Calculated properties

CrCoY2O6 (space group P21/c) by r2SCAN → formation energy per atom -2.91 eV atom⁻¹
AgNa3Se2 (space group R-3c) by HSE06 → theoretical energy band gap 2.67 eV
Be4KSbO7 (space group P63mc) by r2SCAN → mean atomic volume 8.9 Å³ per atom
ScLiCs2Cl6 (space group P-3m1) by r2SCAN+rVV10 → ρ_calc 3.22 g/cc, ΔE vs. competing phases 6 meV/atom, E_coh 3.99 eV atom⁻¹
U2BaO7 (space group I41/amd) by r2SCAN+U → ρ_calc 7.82 g/cc, ΔE vs. competing phases -20 meV/atom
Cr2CuRbO8 (space group C2/m) by r2SCAN → formation energy per atom -1.62 eV atom⁻¹
Bi3Mn4Sb (space group P63/mmc) by r2SCAN → mean atomic volume 23.7 Å³ per atom
ordered W0.5Mo0.5B(111) surface (space group Amm2) by r2SCAN → specific surface energy 2.51 J/m2
Mg2Rb2AsP (space group P4mm) by r2SCAN+rVV10 → ρ_calc 3.31 g/cc, ΔE vs. competing phases 2 meV/atom, E_coh 2.80 eV atom⁻¹
Ra5SrO11 (space group P4/mmm) by r2SCAN+rVV10 → shear modulus G 40 GPa, Young's modulus of elasticity 102 GPa
CaKP (space group P63/mmc) by r2SCAN → B0 38 GPa
D88 Ti5Si3 by r2SCAN → shear modulus G 102 GPa, Young's modulus of elasticity 249 GPa [lab value: shear modulus = 96 GPa (single crystal, Hill average of elastic constants measured by resonance), Young's modulus = 234 GPa (single crystal, Hill average of elastic constants measured by resonance)]
MnSeO3 (space group Cc) by r2SCAN+U → formation energy per atom -1.36 eV atom⁻¹ [lab value: MnSeO3 (amorphous): formation enthalpy = -165.9 kcal/mol (298 K, solution calorimetry)]
SnIr3Li3C (space group R3) by r2SCAN → ρ_calc 10.38 g/cc, ΔE vs. competing phases 197 meV/atom, E_coh 4.72 eV atom⁻¹, electronic DOS g(EF) 0.11 per eV per atom
NaLi4F5 (space group C2/m) by HSE06 → theoretical smallest direct band-gap energy Eg,dir 10.26 eV, ρ_calc 2.67 g/cc, ΔE vs. competing phases 33 meV/atom
Pd2B (space group Pnnm) by r2SCAN → ρ_calc 9.75 g/cc, ΔE vs. competing phases -32 meV/atom, E_coh 5.07 eV atom⁻¹, electronic DOS g(EF) 0.26 per eV per atom [lab value: density = 9.93 g/cm³ (anti-CaCl2 type, calculated from lattice constants, X-ray)]